DFT results

| compound | space group | system | method | calculated bandgap energy [eV] | measured |
|---|---|---|---|---|---|
| PbGeS2 | Pmc2_1 | -1.5% uniaxial strain along [100] | rev-vdW-DF2 | 0.94 | - |
| HfTaSi2 (hafnium tantalum silicide) | Pmmm | - | PBE+SOC | 0.00 | - |
| Pb2ZrHfO6 (lead zirconium hafnium oxide) | R3m | - | HSE06@PBE | 4.10 | - |
| GeSi3O8 | Immm | +4.5% shear strain between [010] and [001] | HSE06 hybrid DFT | 5.47 | - |
| 6H-zinc sulphide | - | - | r2SCAN+D3(BJ) | 2.80 | band gap = 3.84 eV (6H) |
| BaSrHfZrO6 | P2/m | - | HSE06@PBE | 5.19 | - |
| HfVSe4 | - | sheet | HSE06 hybrid DFT | 0.00 | - |
| Lu2TaNbO8 | P2 | - | HSE06 hybrid DFT | 5.10 | - |
| 1T-platinum diselenide | - | +3% biaxial strain in the (0001) plane | PBE+D3(BJ) | 0.00 | PtSe2 (1T, P-3m1): band gap = 0.62 eV (film, bilayer, scanning tunneling spectroscopy) |
| Bi5AsSe4Te5 | P3m1 | - | HSE06@PBE | 0.40 | - |
| zincblende cadmium selenide | F-43m | - | GW (G0W0@PBE) | 1.35 | band gap = 1.7 eV (zincblende, 300 K) |
| niobium dioxide | Fm-3m | - | vdW-DF2 | 0.00 | NbO2 (I41/a): band gap = 0.88 eV |
| Ga3InO6 | R3 | - | DFT (PBE) | 1.88 | (In0.25Ga0.75)2O3 (alloy): band gap = 4.55 eV (film) |
| LaSO | Cmce | +1.5% uniaxial strain along [100] | r2SCAN0 | 3.31 | LaSO (Cmce): optical gap = 2.56 eV (the onset of absorption within the sulphur pairs, at an unstated temperature, by diffuse reflectance, on a powder) |
| β-WB | Cmcm | -1.5% uniaxial strain along [001] | r2SCAN meta-GGA | 0.00 | unstrained WB (Cmcm): band gap = 0 eV (a metal, no gap) |
| LiBiHf2O6 | C2/m | +1.6% biaxial strain in the (001) plane, other dimensions held | HSE06@PBE | 4.41 | - |
| alpha-gallium(III) nitride | - | at 3 GPa | GW (G0W0@PBE) | 2.97 | GaN (wurtzite, P63mc) at ambient pressure: band gap = 3.39 eV (298 K) |
| Rh2O3(II)-type indium(III) oxide | - | - | HSE06@PBE | 2.17 | In2O3 (cubic, Ia-3): band gap = 2.8 eV |
| intermetallic HfWNi2 | Pmmm | - | DFT (PBEsol) | 0.00 | - |
| intermetallic TiW | Pm-3m | +1.2% uniaxial strain along [111] | DFT (PBEsol) | 0.00 | - |
| stannic oxide | Pbca | - | DFT (PBEsol) | 1.21 | SnO2 (P42/mnm): band gap = 3.6 eV (n-type) |
| CdMg3S2Te2 | Cmm2 | - | HSE06@PBE | 2.08 | - |
| ordered W0.5Mo0.5Se2 | - | two-dimensional structure, +4% biaxial strain in its plane | DFT (PBE) | 0.98 | - |
| wurtzite zinc telluride | P6_3mc | - | DFT (PBE) | 1.15 | ZnTe (P63mc): band gap = 2.3 eV (nanostructure, micro-photoluminescence of single nanowires at room temperature) |
| Janus SnSSe | - | -0.75% biaxial strain in the (0001) plane | HSE06@PBE | 1.41 | SnSSe (alloy, P-3m1): band gap = 1.59 eV (nanostructure, diffuse reflectance) |
| intermetallic LiLu2ZnIn2 | P-6m2 | - | DFT (PBE) | 0.00 | - |
| ordered Mg0.625Cd0.375S | P222 | - | DFT (PBEsol) | 2.30 | - |
| hexagonal lanthanum oxysulfide | P-3m1 | - | DFT (PBE) | 3.07 | - |
| O3Br | - | two-dimensional structure | HSE06@PBE | 2.59 | - |
| In5AlN6 | P31m | - | DFT (PBEsol) | 0.35 | - |
| VSnS4 (vanadium tin sulfide) | P3m1 | -0.75% biaxial strain in the (0001) plane | PBE+D3(BJ) | 0.00 | - |
| NaCdP | P63mc | - | HSE06@PBE | 0.79 | - |